When NaLiSrSiO4 in I-4 (-2% (001) biaxial strain) is calculated with vdW-DF2, the calculated band gap is 4.46 eV.
When Al is calculated with r2SCAN+rVV10, the calculated band gap is 0.00 eV. Experiment gives Al (Fm-3m) a band gap of 0 eV (a metal, no gap).
When Sc2RuIr in Fm-3m is calculated with HSE06, the calculated band gap is 0.00 eV.
When HgZnCdSe3 in Cc (-1% [010] uniaxial strain) is calculated with HSE06, the calculated band gap is 1.12 eV.
We ran vdW-DF-cx on CsNaSe in P-6m2 and found that its calculated band gap is 1.77 eV.
When Be2Zn4Se2Te3S in Cm is calculated with HSE06, the calculated band gap is 2.13 eV.
When Zr2AgAl3 in R-3m is calculated with HISS, the calculated band gap is 0.00 eV.
When BiNbO4 in C2 is calculated with HSE06, the calculated band gap is 3.75 eV. Experimentally, BiNbO4 (phase not stated) has a band gap of 3.5 eV.
We ran DD-r2SCANH on tetragonal AgGaS2 (uniaxial [001] strain of +1.5%, laterally clamped) and found that its calculated band gap is 2.57 eV. As measured, unstrained AgGaS2 (I-42d) has a band gap of 2.65 eV.
We ran r2SCANh on rhombohedral KNbO3 ([11-20]–[1-100] shear strain: +1.5%) and found that its calculated band gap is 3.46 eV.
We ran HSE06 on Cu2GaAl in C2/m and found that its calculated band gap is 0.00 eV.
We ran HSE06 on Sc2SeTe2 in R-3m and found that its calculated band gap is 0.81 eV.